Simulation summary

With DFT-r2SCAN, we obtain for MnFe2Co in Immm a density of states within about 0.2 eV of the Fermi energy of 0.757 states/eV per atom, a Fermi-surface average of vF of 3.378 10⁵ m/s, a spin polarization near the Fermi level of 18.78 % and a highest spin moment of any atom of 2.942 μ_B. With MACE-MPA-0 (machine-learned potential), we obtain for IrAl in No. 166 an atomic volume of 14.1 Å^3/atom. Calculations on In2AlP3 in No. 119 (on the lattice of In2AlAs3) with DFT-PBEsol yield a VRH shear modulus G of 34.11 GPa, a modulus of elasticity (Hill average) of 80.90 GPa, an elastic modulus C11 of 94.04 GPa, an elastic modulus C12 of 8.95 GPa and an elastic modulus C13 of 26.54 GPa. With PET-MAD-S 1.6 (machine-learned potential), we obtain for CdHgTe2 in P3m1 (P3m1 order with 12% unlike pairs) an energy per atom referenced to the P3m1-ordered phase with 38% unlike pairs of -0.844 meV atom⁻¹. With DFT-PBEsol, we obtain for ordered FeGe1.5Si0.5 in No. 42 (+1.5% shear strain between [001] and [010]) a magnetic moment per atom of 0.00 μ_B/atom. With HSE06@PBE, we obtain for a two-dimensional structure of GeSb2Se2Te2 (+1.5% uniaxial strain along a shortest lattice vector, other dimensions held) a theoretical smallest direct gap of 0.987 eV. Calculations on MnVAlSn2 in No. 64 with DFT-PBE yield an E_f of -0.05 eV atom⁻¹. Calculations on GaP in R-3m with PBE0@PBE yield a theoretical smallest direct gap of 2.515 eV. Experiment gives GaP (F-43m) a smallest direct gap of 2.9 eV (extrapolated to 0 K, photoconductivity). Calculations on HfTiCu2Ge2 in I4mm (+3.6% biaxial strain in the (110) plane) with DFT-PBEsol (remark: doubtful) yield an energy difference ΔE with respect to the unstrained lattice of 38.81 meV atom⁻¹. With optB88-vdW, we obtain for vacancy-ordered double perovskite Cs2SnCl6 in Fm-3m a conduction-band effective mass of 0.50 m0. With HSE06@PBE, we obtain for Zn4ZrGeSi2N8 in No. 1 a theoretical smallest direct gap of 4.083 eV. With DFT-PBE, we obtain for a two-dimensional structure of Bi2InSbTe6 a lattice constant a of 4.359 Å, a b of 7.512 Å, an average nearest-neighbor distance of 3.038 Å, an out-of-plane distance between the outermost atoms of 7.449 Å, a shortest center-to-vertex distance in the Sb coordination polyhedron of 2.954 Å and a maximum first-shell Sb–neighbour separation r_max of 3.244 Å. With DFT-PBEsol, we obtain for scheelite-type yttrium orthoarsenate a D_calc of 5.444 g cm⁻³, an average nearest-neighbor distance of 1.820 Å, a lattice constant a of 4.996 Å and a lattice parameter c of 11.14 Å. Measurements on it find a = 4.982, c = 11.207 Å (single crystal, single-crystal X-ray diffraction). Measurements on YAsO4 (chernovite (zircon type), I41/amd) find a density of 4.85 g/cm³. With DFT-PBEsol, we obtain for CoNi6Al in No. 123 an atomic volume of 10.7 Å^3/atom. Calculations on TiTa in No. 65 with rSCAN yield a density of states within about 0.2 eV of the Fermi energy of 1.608 states/eV per atom and a Fermi-surface average of vF of 3.735 10⁵ m/s. With PET-OMat-S (machine-learned potential), we obtain for IrCo2 in No. 140 an E_f of 0.37 eV atom⁻¹. Calculations on a two-dimensional structure of In2PCl2I with DFT-PBEsol yield an ionization potential of 5.25 eV. With rSCAN, we obtain for RuSi2 in No. 225 (on the lattice of CoSi2) a density of states within about 0.2 eV of the Fermi energy of 0.558 states/eV per atom and a Fermi-surface average of vF of 6.808 10⁵ m/s. Calculations on Li5SbO5 in C2/m (+3% uniaxial strain along [001]) with GW (G0W0@PBE) yield a theoretical smallest direct gap of 5.568 eV. Calculations on AlB2-type lutetium diboride in No. 191 with DFT-PBE yield an atomic volume of 11.2 Å^3/atom. Experiment gives it a volume of 11.26 Å³/atom (diffraction). Calculations on Hf4NbN5 in No. 139 with DFT-r2SCAN yield a D_calc of 12.83 g cm⁻³, an average nearest-neighbor distance of 2.219 Å, a lattice constant a of 3.171 Å, a lattice parameter c of 22.58 Å and a ⟨dNN⟩ (Nb site, 6-fold coordination) of 2.260 Å. Calculations on Na2Mg2CS in No. 99 (-1.5% biaxial strain in the (001) plane) with PW91 yield a conduction-band effective mass of 0.18 m0. Calculations on Sc5AlN6 in P31m with PET-MAD-S 1.6 (machine-learned potential) yield an elastic modulus C44 of 140.8 GPa, a Poisson's ratio (Voigt–Reuss–Hill average) of 0.303, an aggregate compressional wave velocity VP of 8.328 km/s, a transverse acoustic velocity vT in polycrystalline form of 4.425 km/s and an elastic Debye temperature θD of 629.5 K. With DFT-PBE, we obtain for InNa7O4 in No. 65 (remark: doubtful) a density of states within about 0.4 eV of the Fermi energy of 0.275 states/eV per atom.